Calculated properties

a relaxation time of 10 fs in r2SCAN gives delafossite RhCuO$_{2}$ (R-3m, #166) (temperature: 300, doping: 21) a peak power factor with electrons at 300 K for 10 fs of 20.6 μW/(cm K²) and a peak power factor with holes at 300 K for 10 fs of 26.2 μW/(cm K²). HSE06 hybrid DFT gives Ag$_{2}$PO$_{3}$ (P-31m, #162) a computed band gap of 2.57 eV. r2SCAN meta-GGA predicts that Fe$_{2}$Ba$_{3}$O$_{5}$Te (P4/mmm, #123) has a density of 6.17 g/cm³, an energy above competing phases of 15 meV/atom and a cohesive energy of 5.17 eV/atom. HSEsol predicts that RaCd2As2 (Pnma) has a volume of 27.1 Å³ per atom. HSE06 hybrid DFT gives SnLi$_{2}$SiS$_{4}$ (I-42m, #121) a computed band gap of 2.56 eV. DFT (PBE) predicts that ReTaB (P-62m, #189) (ISPIN = 1) has a formation energy of -0.54 eV per atom. DFT (PBE) gives LiNdS2 (R-3m) a formation energy of -1.79 eV per atom. r2SCAN+rVV10 gives CuRb$_{2}$Br$_{2}$Cl$_{2}$ (Cmce, #64) a volume of 29.4 Å³ per atom. Experiment gives CuRb2Br2Cl2 (Cmce) a volume of 30.52 Å³/atom (diffraction).